Computed values

monoclinic Li2CrO3 [C2/c] / r²SCAN+U / heat of formation -2.2 eV per atom
trigonal SrMg5P4 [P-3m1] / r²SCAN+rVV10 / bulk modulus B 63 GPa
orthorhombic Fe2TiO5 [Cmcm] / r²SCAN+U / magnetization M 0.0 μB/atom
tetragonal ordered MgTe0.25Se0.75 [I-42m] / r²SCAN+rVV10 / D_calc 3.46 g/cm^3 / energy above the convex hull of competing phases 29 meV/atom / cohesive energy per atom 3.57 eV per atom
tetragonal AgMg2AlTe4 [I-42m] / DFT-HSE06 / computed electronic band gap 2.7 eV
YHf2N3 [P-3m1], (10-11) surface / DFT-r2SCAN / surface formation energy 2.0 J m-2
CaMg4Au [Pmma] / DFT-HSE06 / computed electronic band gap 0.0 eV
tetragonal Li2SrSnTe4 [I-42m] / r²SCAN+rVV10 / D_calc 4.79 g/cm^3 / energy above the convex hull of competing phases 21 meV/atom / cohesive energy per atom 3.34 eV per atom
Dy2Ni2Al [Immm] / DFT-r2SCAN (remark: 4f moments left out) / magnetization M 0.0 μB/atom
L12-ordered CrPt3 / DFT-r2SCAN / cell volume per atom 15 Å^3/atom [expt.: volume 14.52 Å³/atom (diffraction)]
tetragonal YZnAsO (001) surface [P4/nmm] / r²SCAN+rVV10 / surface formation energy 1.1 J m-2
monoclinic ordered In0.25Al0.75N [Cm] / DFT-HSE06 / computed electronic band gap 3.5 eV
Mg(OH)F [Pnma] / the RPA on the volume (on r²SCAN's orbitals) / RPA atomic volume 9.01 Å^3/atom [expt.: volume 9.10 Å³/atom (diffraction)]
Mn3Ge2 [R-3m], (10-11) surface / DFT-r2SCAN / work function 4.3 eV
orthorhombic BaSiN2 [Cmce] / DFT-HSE06 / computed minimum direct band gap 4.28 eV / computed E_g^SOC 4.12 eV [expt.: band gap 4.1 eV (powder, diffuse reflectance)]
rhombohedral RaCoF6 [R-3m] / r²SCAN+U / magnetization M 0.0 μB/atom